Simulation summary

Crystal & Symmetry & Case & Theory & Remark & Result & observed \\
\hline
rhombohedral GeTe & - & +5.4% [11-20]/[1-100] shear strain & HSEsol & - & calculated bandgap energy 0.25 eV & unstrained GeTe (distorted rock salt, R3m): band gap = 0.6 eV \\
InGa₃Al₂Sb₆ & Pmm2 & - & r²SCAN & - & volume per atom 30.1 Å³/atom & - \\
AlGeP & P3m1 & - & GGA-PBEsol & - & volume per atom 21.3 Å³/atom & - \\
CoPtSi₄ & P4/mmm & - & HISS & - & calculated bandgap energy 0.00 eV & - \\
TaNbPt2Pd8 & C2/m & +4.5% uniaxial strain along [100] & GGA-PBEsol & - & minimum optical phonon frequency ω_min at the Γ point (imaginary modes negative) 54.21 cm⁻¹ & - \\
SnSi₅C₆ & P-4m2 & - & r²SCAN & - & calculated minimum vertical band gap 1.491 eV & - \\
Hf₃ZrO₈ & P1 & - & BEEF-vdW & - & volume per atom 11.8 Å³/atom & - \\
AgNiCu₂ & Pmm2 & - & GGA-PBEsol & - & average DOS within approximately ±0.2 eV of the Fermi level 0.505 states/eV per atom; ⟨vF⟩ 4.881 10⁵ m/s; Hill shear modulus 45.78 GPa; Hill-averaged Young's modulus 125.6 GPa; intraband plasma frequency ωp (isotropic average) 5.649 eV; direction-averaged ρλ 9.670 10⁻¹⁶ Ω m² & - \\
Ba₄SrTe₅ & R-3m & +1.2% uniaxial strain parallel to [0001] & SevenNet-0 (machine-learned potential) & - & minimum optical phonon frequency ω_min at the Γ point (imaginary modes negative) 27.09 cm⁻¹ & - \\
SrMgAl₄ & P6/mmm & -1% uniaxial strain parallel to [11-20] & vdW-DF-cx & doubtful: the k-mesh, or the interpolation on it, may be too coarse & strain energy per atom -0.306 meV per atom; stress along the uniaxial loading direction (positive for tension) 0.274 GPa & - \\
Li₃Ga & Fm-3m & - & HSEsol & - & average DOS within approximately ±0.2 eV of the Fermi level 0.337 states/eV per atom; ⟨vF⟩ 9.523 10⁵ m/s & - \\
NbW & Fd-3m & - & WC & - & average DOS within approximately ±0.2 eV of the Fermi level 0.642 states/eV per atom; ⟨vF⟩ 7.436 10⁵ m/s & - \\